DFT results

Experiment gives LiH (Fm-3m) a density of 0.775 g/cm³ (fcc) and a cohesive energy of 112.1 kcal/mol (atomization energy per formula unit). Within DFT (r2SCAN), LiH (space group Fm-3m) is found to have a density of 0.82 g/cm^3, an energy relative to competing phases of -126 meV atom⁻¹ and a cohesive energy of the solid of 2.42 eV per atom.
In experiments on BaCO3 (Pnma), the density is 4.3 g/cm³ (synthetic). Within DFT (r2SCAN), witherite (BaCO3) (space group Pnma) is found to have a density of 4.30 g/cm^3, an energy relative to competing phases of -391 meV atom⁻¹ and a cohesive energy of the solid of 6.09 eV per atom.
α-hafnium nitride bromide was studied in vdW-DF3-opt2, where its net magnetization equals 0.00 Bohr magnetons per atom.
Within DFT-PBE, cubic hafnium dodecaboride (space group Fm-3m) is found to have an E_form of -0.19 eV per atom.
Within HSEsol, tetragonal RbNbBr8 (space group I-4m2) is found to have a V/N of 48.3 Å³ per atom.
Within r2SCAN+U, monoclinic ferric phosphate is found to have a net magnetization of 0.00 Bohr magnetons per atom.
Within DFT (r2SCAN), hexagonal UCuSn (space group P6_3/mmc) is found to have a largest site-resolved magnetic moment of 2.70 μB, a net magnetization of 0.00 T, an absolute value of the spin polarization at EF of 0.0 % and a magnetic energy difference ΔE = E_other − EFM (lowest-energy other order) of -12 meV per magnetic atom.
Within r2SCAN+U, Mn2TeO6 (space group P21212) is found to have an E_form of -1.65 eV per atom.
CuSeS (space group P213) was studied in DFT-PBE, where its V/N equals 18.0 Å³ per atom.
Within DFT (r2SCAN), GdCr3Ge2 (space group P6/mmm) is found to have a net magnetization of 0.00 Bohr magnetons per atom.
Within DFT (r2SCAN), YScNb2N4 (space group P-3m1) is found to have a density of 6.80 g/cm^3, an energy relative to competing phases of 15 meV atom⁻¹ and a cohesive energy of the solid of 6.77 eV per atom.
Experimentally, YCo3B2 (P6/mmm) has a volume of 11.11 Å³/atom (diffraction). Within DFT (r2SCAN), hexagonal YCo3B2 (space group P6/mmm) (no spin) is found to have a V/N of 10.7 Å³ per atom.
Within r2SCAN+rVV10, tetragonal TlAl4As5 (space group I-4) is found to have an E_form of -0.46 eV per atom.
Within DFT (r2SCAN), Ca4Mg4Fe3H22 (space group P-43m) is found to have an E_form of -0.47 eV per atom.
rhombohedral FeF3 (space group R-3c) (double counting: following, kelvin: 600) was studied in PBEsol+DMFT at 600 K, where its smaller of the magnetic-ion shares of the valence and conduction band edge states in DMFT, taken as 0 when no gap exists or a wide band sets it equals 54 %.
Within r2SCAN+U fit to orders, tetragonal Tl2NiCoCl6 (space group P4/mmm) (transition: Néel) is found to have a mean-field Néel temperature T_N from energy mapping of 383 K, a θCW (fit to energies of magnetic configurations) of -416 K, a magnon bandwidth W from a fit to the energies of magnetic configurations of 115 meV and a spin-wave velocity (total-energy mapping) of 31.1 km/s.
RbSbAsF7 (space group P21) was studied in r2SCAN+D3, where its E_form equals -2.55 eV per atom.
LiAlSCl2 (space group Cc) was studied in DFT (r2SCAN), where its E_form equals -1.71 eV per atom.
orthorhombic Pu3Ru (space group Pnma) was studied in DFT-PBE, where its E_form equals 0.01 eV per atom.
trigonal Li2Ti3Br8 (space group P3m1) was studied in DFT (r2SCAN), where its K0 equals 28 GPa.
Within PBE0, orthorhombic PbLuAgF6 (space group Imm2) is found to have a calculated band gap of 5.91 eV.
Within DFT-PBE, rhombohedral TiNbRu2 (space group R-3m) is found to have a density of 9.29 g/cm^3, a cohesive energy of the solid of 6.91 eV per atom and a total DOS at the Fermi energy of 1.08 per eV per atom.
Within r2SCAN+D4, monoclinic C9N3Cl3 (space group C2) is found to have an E_form of 0.26 eV per atom.
Within DFT (r2SCAN), Er2Ni2In (space group P4/mbm) (remark: 4f moments left out) is found to have a net magnetization of 0.00 Bohr magnetons per atom.
Within the Hubbard-I limit (on PBEsol, with multiplets scaled to measurement), tetragonal Sm2MgCu2 (space group P4/mbm) is found to have an energy of the unoccupied 4f level above the Fermi level of 0.88 eV and a rare-earth valence (Hubbard-I) of 3.
monoclinic K3MoN3 (space group C2/m) was studied in DFT-PBE, where its E_form equals -0.34 eV per atom.
orthorhombic Be4Si2O7(OH)2 (space group Cmc2_1) was studied in DFT (r2SCAN), where its ε_elec from r2SCAN equals 2.59.
Within DFT-PBE, tetragonal YbBrF (space group P4/nmm) is found to have a V/N of 23.1 Å³ per atom.
Within r2SCAN+rVV10, monoclinic Ag2PdBr4 (space group C2/m) is found to have a density of 5.92 g/cm^3, an energy relative to competing phases of 34 meV atom⁻¹ and a cohesive energy of the solid of 2.77 eV per atom.
Th2(CN2)N2 (space group C2/m) was studied in r2SCAN+rVV10, where its net magnetization equals 0.00 Bohr magnetons per atom.
Within r2SCAN+U+rVV10, tetragonal Rb2CuMnCl6 (space group I4/mmm) is found to have a V/N of 24.1 Å³ per atom.
monoclinic ZnMn4Fe2O7 (space group C2/m) was studied in r2SCAN+U, where its E_form equals -1.75 eV per atom.